{"formula": "BFS", "sg": "P3c1, no. 158", "xc": "optB86b-vdW", "formation energy [eV/atom]": -1.53}
{"formula": "L12 VAl3", "sg": "Pm-3m", "xc": "r²SCAN", "formation energy [eV/atom]": -0.21, "lab value": "VAl3 (I4/mmm): formation enthalpy = -108.8 kJ/mol, or -0.2819 eV/atom (298 K, calorimetry)"}
{"formula": "La2O5SeY2", "sg": "P-3m1, no. 164", "xc": "HSE", "calculated band gap [eV]": 3.35}
{"formula": "SiPCl", "sg": "P63", "xc": "r²SCAN", "net magnetic moment [μB/atom]": 0.00}
{"formula": "S4Sb3Ta2(001) surface", "sg": "P2_1/m, no. 11", "xc": "r2SCAN+D4", "surface energy [J/m2]": 0.16}
{"formula": "Nb3O6Sc", "sg": "P6_322, no. 182", "xc": "r2SCAN0", "net magnetic moment [μB/atom]": 0.00}
{"formula": "GeHf", "sg": "Pnma, no. 62", "case": "Ag as a dilute alloying solute", "xc": "r²SCAN", "heat of solution of Ag [eV]": 1.32, "heat of solution of Ag at saturation [eV]": 1.32, "change of volume by one atom of Ag [Å³]": 4.8, "binding energy of Ag with a vacancy [eV]": 0.17}
{"formula": "Li2PbCd13Se16", "sg": "I-42m", "xc": "r2SCAN+rVV10", "net magnetic moment [μB/atom]": 0.00}